Relaxed structures from a DFT study of Cr on Ta's site in Ta3N5 (Cmcm)

They can include metastable forms and reference structures, such as a clean host or a free molecule. Learned potentials proposed many of the starting structures, and made any amorphous part.

A periodic cell (CrN50Ta29, charge -3), relaxed in DD-RSH-CAM with forces of up to 0.13 eV/Å left:
80
Lattice="0 -10.2616 0 0 0 10.2984 -9.6807 -5.1308 0" pbc="T T T"
Ta -7.751 -11.648 0.61
Ta -3.864 -11.648 0.62
Ta -9.677 -6.494 0.636
Ta -5.807 -6.52 0.622
Ta -1.92 -6.519 0.607
N -0.002 -7.102 0.748
N -5.805 -12.255 0.77
N -7.745 -7.115 0.774
N -3.877 -7.125 0.765
N -1.939 -1.982 0.776
N -9.662 -14.911 1.184
N -7.751 -9.799 1.228
N -3.891 -9.795 1.221
N -5.792 -4.664 1.221
N -1.941 -4.667 1.224
N -7.732 -12.721 2.582
Ta -7.784 -8.273 2.591
Ta -3.896 -8.257 2.581
Ta -0.019 -8.274 2.645
N -5.822 -7.576 2.573
N -1.956 -7.594 2.579
Ta -5.816 -3.126 2.588
Ta -1.929 -3.141 2.595
N -0.006 -2.515 2.554
N -3.866 -2.436 2.577
N -0.037 -9.818 3.793
N -7.699 -9.796 3.949
N -3.874 -9.79 3.931
N -5.814 -4.661 3.932
N -1.987 -4.668 3.946
N -9.679 -12.127 4.321
N -5.785 -12.257 4.378
N -7.76 -7.098 4.387
N -3.896 -7.118 4.374
N -1.925 -1.98 4.395
Ta -3.854 -11.637 4.54
Ta -5.824 -6.506 4.545
Ta -7.762 -11.689 4.57
Ta -1.92 -6.558 4.571
Ta -9.678 -6.398 4.631
Cr -9.677 -14.013 5.58
Ta -7.747 -8.911 5.754
Ta -3.84 -8.876 5.774
Ta -1.93 -3.777 5.753
Ta -5.839 -3.746 5.777
N -7.732 -13.395 5.909
N -9.675 -8.357 5.923
N -5.806 -8.284 5.921
N -1.946 -8.264 5.907
N -3.866 -3.153 5.921
N -7.732 -10.748 6.39
N -3.854 -10.744 6.371
N -9.642 -5.623 6.413
N -5.815 -5.615 6.372
N -1.933 -5.619 6.387
N -5.789 -12.986 7.729
Ta -7.768 -12.315 7.686
Ta -3.854 -12.287 7.717
N -3.884 -7.859 7.734
N -7.735 -7.833 7.738
Ta -5.801 -7.157 7.72
Ta -1.879 -7.187 7.683
Ta -9.667 -7.101 7.671
N -1.931 -2.693 7.729
N -9.672 -12.886 7.815
N -7.724 -10.755 9.09
N -3.878 -10.75 9.084
N -5.796 -5.62 9.085
N -1.947 -5.625 9.086
N -0.01 -0.501 9.098
N -7.725 -13.435 9.538
N -5.815 -8.285 9.543
N -1.947 -8.307 9.535
N -3.86 -3.155 9.539
N -9.679 -8.312 9.556
Ta -7.768 -8.905 9.68
Ta -3.882 -8.894 9.678
Ta -0.003 -8.901 9.657
Ta -5.804 -3.766 9.685
Ta -1.92 -3.779 9.68

A periodic cell (CrN50Ta29, charge -3, net moment 2 μB), relaxed in DD-RSH-CAM with forces of up to 0.17 eV/Å left:
80
Lattice="0 -10.2616 0 0 0 10.2984 -9.6807 -5.1308 0" pbc="T T T"
Ta -7.75 -11.644 0.604
Ta -3.87 -11.647 0.616
Ta -9.678 -6.5 0.619
Ta -5.798 -6.502 0.611
Ta -1.914 -6.507 0.614
N -0.003 -7.108 0.744
N -5.805 -12.25 0.769
N -7.741 -7.105 0.771
N -3.879 -7.118 0.755
N -1.933 -1.971 0.779
N -9.68 -14.907 1.217
N -7.762 -9.791 1.221
N -3.878 -9.787 1.217
N -1.936 -4.656 1.22
N -5.808 -4.649 1.218
N -9.678 -7.601 2.549
N -7.745 -12.695 2.588
Ta -7.769 -8.26 2.572
Ta -3.884 -8.252 2.572
Ta -0.012 -8.269 2.618
N -5.816 -7.571 2.572
N -1.946 -7.569 2.582
Ta -5.818 -3.109 2.577
Ta -1.928 -3.122 2.583
N -3.862 -2.439 2.576
N -7.749 -9.793 3.939
N -3.881 -9.788 3.923
N -0.004 -9.752 3.917
N -5.807 -4.653 3.925
N -1.941 -4.66 3.937
N -5.788 -12.247 4.381
N -7.753 -7.097 4.374
N -3.893 -7.117 4.379
N -0.007 -7.092 4.421
N -1.919 -1.969 4.377
Ta -7.75 -11.679 4.545
Ta -3.855 -11.639 4.535
Ta -5.819 -6.502 4.53
Ta -1.929 -6.539 4.556
Ta -9.673 -6.409 4.598
Ta -7.754 -8.905 5.747
Cr -0.003 -8.804 5.75
Ta -3.865 -8.882 5.761
Ta -5.818 -3.75 5.769
Ta -1.928 -3.767 5.75
N -7.709 -13.406 5.903
N -9.672 -8.315 5.918
N -5.819 -8.274 5.915
N -1.98 -8.272 5.915
N -3.853 -3.148 5.909
N -7.722 -10.744 6.376
N -3.862 -10.745 6.364
N -9.672 -5.618 6.38
N -5.805 -5.611 6.364
N -1.942 -5.61 6.375
N -5.785 -12.971 7.717
Ta -7.74 -12.309 7.678
Ta -3.846 -12.279 7.718
N -7.742 -7.822 7.735
N -3.895 -7.846 7.729
N 0 -7.793 7.728
Ta -1.911 -7.178 7.689
Ta -9.671 -7.093 7.679
Ta -5.812 -7.149 7.719
N -1.925 -2.684 7.723
N -7.737 -10.751 9.075
N -3.874 -10.746 9.078
N -9.678 -5.604 9.093
N -5.798 -5.608 9.08
N -1.932 -5.616 9.076
N -7.738 -13.423 9.512
N -9.677 -8.288 9.548
N -5.817 -8.284 9.535
N -1.948 -8.293 9.512
N -3.858 -3.149 9.533
Ta -9.677 -14.004 9.669
Ta -7.772 -8.902 9.669
Ta -3.884 -8.886 9.675
Ta -1.929 -3.77 9.67
Ta -5.804 -3.746 9.677

A periodic cell (CrN50Ta29, charge +1), relaxed in DD-RSH-CAM with forces of up to 0.15 eV/Å left:
80
Lattice="0 -10.2616 0 0 0 10.2984 -9.6807 -5.1308 0" pbc="T T T"
Ta -7.717 -11.65 0.595
Ta -3.864 -11.633 0.604
Ta -9.679 -6.487 0.616
Ta -5.81 -6.501 0.605
Ta -1.956 -6.517 0.599
N -5.803 -12.247 0.761
N -7.756 -7.113 0.774
N -3.878 -7.115 0.758
N -0.001 -7.129 0.756
N -1.927 -1.98 0.776
N -7.72 -9.796 1.215
N -3.857 -9.788 1.208
N -0.003 -9.79 1.248
N -5.823 -4.657 1.209
N -1.964 -4.663 1.214
Ta -0.011 -8.218 2.53
N -7.753 -12.711 2.573
Ta -7.683 -8.29 2.553
Ta -3.87 -8.267 2.572
N -5.798 -7.6 2.561
N -1.933 -7.574 2.567
Ta -2.015 -3.159 2.556
Ta -5.833 -3.139 2.577
N -3.888 -2.469 2.569
N -0.001 -2.44 2.588
N -7.75 -9.771 3.948
N -3.882 -9.786 3.926
N -5.804 -4.658 3.929
N -1.925 -4.638 3.946
N -0.001 -9.782 4.086
Ta -9.677 -6.66 4.347
N -5.823 -12.249 4.378
N -7.726 -7.069 4.358
N -3.859 -7.119 4.374
N -0.001 -7.13 4.368
N -1.956 -1.937 4.362
Ta -3.898 -11.631 4.537
Ta -5.777 -6.5 4.543
Ta -7.773 -11.661 4.555
Ta -1.903 -6.528 4.555
Ta -7.73 -8.891 5.76
Ta -3.845 -8.893 5.761
Cr -0.001 -8.844 5.76
Ta -5.837 -3.758 5.767
Ta -1.949 -3.755 5.76
N -7.754 -13.401 5.91
N -5.812 -8.287 5.914
N -1.924 -8.267 5.909
N -9.675 -8.12 5.883
N -3.863 -3.159 5.912
N -7.784 -10.727 6.381
N -3.868 -10.747 6.361
N -5.806 -5.616 6.361
N -1.901 -5.594 6.379
N -9.678 -5.365 6.548
N -5.804 -12.964 7.714
Ta -7.755 -12.291 7.69
Ta -3.871 -12.279 7.718
N -7.745 -7.824 7.73
N -3.868 -7.83 7.718
Ta -1.904 -7.159 7.691
Ta -5.785 -7.15 7.719
N -1.927 -2.686 7.723
N -9.676 -12.948 7.752
Ta -9.67 -7.192 7.819
N -7.732 -10.743 9.085
N -3.868 -10.748 9.077
N -9.675 -5.612 9.069
N -5.809 -5.619 9.074
N -1.941 -5.611 9.084
N -7.739 -13.411 9.531
N -9.68 -8.292 9.532
N -5.804 -8.29 9.529
N -1.933 -8.282 9.529
N -3.873 -3.16 9.527
Ta -7.724 -8.903 9.676
Ta -3.87 -8.891 9.669
Ta -0.001 -8.848 9.655
Ta -5.813 -3.765 9.668
Ta -1.961 -3.775 9.678
